Calculations on YAuO2 (P63/mmc, no. 194) (+3% uniaxial strain along [11-20]) with PET-OMAD-S+D3(BJ) (machine-learned potential) yield a volume per atom of 16.0 A^3/atom.

With rVV10, we obtain for C6H10S2 (P21/c, no. 14) (+0.75% biaxial strain in the (001) plane) (remark: doubtful) an average electron effective mass of 0.82 m_e.

With DFT-PBEsol, we obtain for AgSnTlS3 (Cmcm) (-0.8% biaxial strain in the (001) plane) an energy difference ΔE with respect to the unstrained lattice of 0.600 meV/atom and a half-trace of the in-plane stress tensor (compression negative) of -0.382 GPa.

With MACE-MPA-0 (machine-learned potential), we obtain for NbIr2 (P6/mmm, no. 191) a volume per atom of 15.7 A^3/atom.

With N12-SX, we obtain for SnZr3Se6Te2 (P3m1, no. 156) (at 4.5 GPa) a calculated electronic band gap of 0.00 eV.

Calculations on hcp Ni (P63/mmc) (+3% uniaxial strain along [0001], other dimensions held) with DFT-PBEsol yield a net magnetization of 0.63 μ_B/atom. When unstrained Ni (fcc, Fm-3m) is measured, the saturation moment per atom is 0.616 μB (ground state, T = 0).

With optB86b-vdW, we obtain for Zr3Ga3Al2 (Pmmm, no. 47) (+0.75% biaxial strain in the (100) plane) an electronic density of states near the Fermi level (within about 0.2 eV) of 0.506 states/eV per atom.

With DFT-HSE06, we obtain for TaWB (P4/mbm, no. 127) an electronic density of states near the Fermi level (within about 0.4 eV) of 0.308 states/eV per atom, an arithmetic mean of the Voigt and Reuss shear moduli of 197.4 GPa, a VRH Young's modulus of 486.6 GPa, a single-crystal elastic constant C11 of 578.8 GPa, a single-crystal elastic constant C12 of 127.3 GPa and a single-crystal elastic constant C13 of 198.0 GPa.

Calculations on LiAlSiGeO6 (P2, no. 3) with DFT-r2SCAN yield a volume per atom of 13.9 A^3/atom.

With SevenNet-l3i5 (machine-learned potential), we obtain for Ca3MgGe4O12 (Pm) an E_f of -2.16 eV/atom.

Calculations on VRe8 (I4/mmm, no. 139) with mBEEF yield an electronic density of states near the Fermi level (within about 0.2 eV) of 0.935 states/eV per atom.

With mBEEF, we obtain for UNi2Ge2 (I4/mmm, no. 139) an E_f of -0.36 eV/atom.

Calculations on HoNi3B2 (P6/mmm, no. 191) with DFT-PBEsol (remark: not the ground state; doubtful) yield an electronic density of states near the Fermi level (within about 0.2 eV) of 1.364 states/eV per atom.

Calculations on In7N3P3As (Imm2, no. 44) with DFT-r2SCAN yield a volume per atom of 21.2 A^3/atom.

With MACE-MPA-0 (machine-learned potential), we obtain for Cr3W3Ge2 (R32, no. 155) an arithmetic mean of the Voigt and Reuss shear moduli of 114.1 GPa, a VRH Young's modulus of 298.9 GPa, a single-crystal elastic constant C11 of 398.3 GPa, a single-crystal elastic constant C12 of 179.5 GPa, a single-crystal elastic constant C13 of 194.1 GPa and a single-crystal elastic constant C33 of 426.9 GPa.

With TASK, we obtain for PuRh2Si2 (I4/mmm) (+1% biaxial strain in the (100) plane) (remark: not the ground state) a net magnetization of 1.16 μ_B/atom.

Calculations on gold (-1.2% uniaxial strain along [110]) with DFT-r2SCAN yield a volume per atom of 17.5 A^3/atom. Experimentally, unstrained Au (Fm-3m) has a volume of 16.88 Å³/atom (293 K, diffraction).

With DD-r²SCANH, we obtain for carbon ditelluride (P42/mnm, no. 136) a calculated direct band gap of 2.981 eV.

Calculations on PbAu2SiSe4 (I222, no. 23) with LAK yield an average electron effective mass of 0.61 m_e.

Calculations on C8H12 (C2/c, no. 15) (at 4 GPa) with HSE06+D3(BJ) yield a calculated direct band gap of 7.362 eV and a m_h* (harmonic average over directions) of 4.222 m_e.

With MACE-MPA-0 (machine-learned potential), we obtain for Ni7Li3 (C2/m, no. 12) a volume per atom of 11.1 A^3/atom.

With DFT (LDA), we obtain for CuVO3 (Im-3, no. 204) (+1.6% biaxial strain in the (111) plane, other dimensions held) an electronic density of states near the Fermi level (within about 0.4 eV) of 0.585 states/eV per atom.

Calculations on MnCu5 (Cmmm, no. 65) with DFT-PBEsol yield an E_f of 0.09 eV/atom.

Calculations on CrFePt6 (P4/mmm) (-1.6% biaxial strain in the (110) plane) with DFT-r2SCAN yield a net magnetization of 1.01 μ_B/atom.

With SevenNet-l3i5 (machine-learned potential), we obtain for BaAgTeF (P4/nmm, no. 129) a K_0 of 38 GPa.

Calculations on Ga2TeSe (P63mc) with DFT (LDA) yield a single-crystal elastic constant C33 of 36.96 GPa, a single-crystal elastic constant C44 of 9.92 GPa, a Poisson's ratio (Voigt–Reuss–Hill average) of 0.250 and a m_h* (harmonic average over directions) of 0.234 m_e.

Calculations on Y2Pt (Pnma, no. 62) (+2% biaxial strain in the (100) plane) with DFT-r2SCAN yield a lattice parameter a of 7.013 Å, a unit cell dimension b of 4.886 Å, a lattice parameter c of 8.997 Å, a ρ_calc of 8.034 g/cm^3, a mean nearest-neighbour (NN) spacing of 2.824 Å and a minimum first-shell coordination distance d_min of Y of 2.818 Å.

With WC, we obtain for antiperovskite tetracobalt nitride (at 4 GPa) a volume per atom of 9.9 A^3/atom.

Calculations on C3F6 (P-1, no. 2) (at 2 GPa) with rVV10 (remark: without LO-TO splitting) yield a maximum zone-center phonon frequency (no LO-TO splitting) of 1756 cm-1.

Calculations on inverse perovskite Sc3InN with DFT-r2SCAN yield a volume per atom of 17.7 A^3/atom. Measurements on it find a volume of 17.60 Å³/atom (diffraction).

With PET-OMat-S (machine-learned potential), we obtain for RuCu11 (C2/m, no. 12) a K_0 of 151 GPa.

With DFT-PBEsol, we obtain for stannite Cu2HgSnSe4 (I-42m) (+1.2% biaxial strain in the (001) plane) a power reflection coefficient at 589 nm of 29.90 %, an index of refraction n for 589 nm light of 2.856, an imaginary refractive index (589 nm) of 1.195, an index of refraction n for 193 nm light of 1.860 and an imaginary refractive index (193 nm) of 1.968.